With RPBE, we obtain for CdMn3Te4 [P-3m1, trigonal] (at 1.5 GPa) a net moment of 0.6 μB/atom. With PBE, we obtain for RhPd6Ni2Cu19 [P4mm, tetragonal] a net moment of 0.1 μB/atom. Calculations on fcc Co with r²SCAN yield a net moment of 1.9 μB/atom. As measured, it has a saturation moment per atom of 1.7 μB (close-packed cubic). With PBE, we obtain for CrSb2 [Fdd2] (-3% biaxial strain in the (010) plane) a net moment of 0.0 μB/atom. Measurements on unstrained CrSb2 (I4/mcm) find a saturation moment per atom of 0.4 μB (saturation moment). With PBE, we obtain for Mn2PtNi [Cmmm] a net moment of 2.1 μB/atom. Calculations on Ni3Cu4 [I4/mmm, tetragonal] with PBEsol yield a net moment of 0.1 μB/atom. Calculations on Be12V [I4/mmm, tetragonal] (+1% biaxial strain in the (001) plane, other dimensions held) with PBEsol yield a net moment of 0.0 μB/atom. With PBE+U, we obtain for Cs4SrCo3F12 [P1, triclinic] a net moment of 0.1 μB/atom. With PBE, we obtain for a 2D sheet of TiNbS4 (on the lattice of CoNbS4) a net moment of 0.1 μB/atom. Calculations on La3FeAl2O9 [P4/mmm] (at 8 GPa) with r²SCAN (remark: doubtful: the k-mesh, or the interpolation on it, may be too coarse) yield a net moment of 0.3 μB/atom. With PBE+U, we obtain for CdMnTiO4 [Imma] a net moment of 0.0 μB/atom. With PBE, we obtain for Nb4V2Ir6Zn [R-3m, rhombohedral] a net moment of 0.0 μB/atom. Calculations on WVO4 [Pmma, orthorhombic] (spins ferromagnetic) with RPBE yield a net moment of 0.2 μB/atom. With r²SCAN, we obtain for Fe5Co3Ni2 [P4/mmm, tetragonal] a net moment of 2.1 μB/atom. Calculations on Co5Pd [Amm2] (+3% biaxial strain in the (001) plane) with AM05 yield a net moment of 1.5 μB/atom. With PBEsol, we obtain for FeCoNi2B2 [Fmm2, orthorhombic] (+2.4% uniaxial strain along [010]) (remark: doubtful) a net moment of 0.5 μB/atom.